## NaCl-type BaSe, (001)-plane biaxial strain: +1.5%
HSE06@PBE results
calculated minimum direct energy gap: 2.990 eV
observed: unstrained BaSe (NaCl structure, Fm-3m): smallest direct gap 3.66 eV (2 K, at X)

## rocksalt RbH [Fm-3m], ε_biax = +1.5% in the (001) plane, all other strains zero
HSE06@PBE results
calculated minimum direct energy gap: 3.831 eV
observed: unstrained RbH (Fm-3m): optical gap 4.91 eV (at an unstated temperature, by optical transmission)

## Cd1 Cl3 Cs1 [R3m], fixed CsGeCl3 cell
GW (G₀W₀@PBE) results
calculated minimum direct energy gap: 4.332 eV
observed: unstrained Cd1 Cl3 Cs1 (P63/mmc): optical gap 4.75 eV (optical absorption)

## Ga1 In1 Se2 [R3m], (0001)-plane biaxial strain: -1%
HSE06@PBE results
calculated minimum direct energy gap: 1.079 eV

## PbSrTi2O6 [P4/mmm], on the lattice of PbCaTi2O6
PBE results
calculated minimum direct energy gap: 1.627 eV

## LiAlW2O8 [P2], -0.75% biaxial strain in the (100) plane
HSE06@PBE results
calculated minimum direct energy gap: 5.005 eV

## Ga2 N3 Sc1 [P6_3mc], +2.4% [11-20] uniaxial strain
HSE06 results
calculated minimum direct energy gap: 3.089 eV

## Bi2 O2 S1 [I4/mmm], fixed Bi2O2Se cell
PBEsol results
calculated minimum direct energy gap: 1.497 eV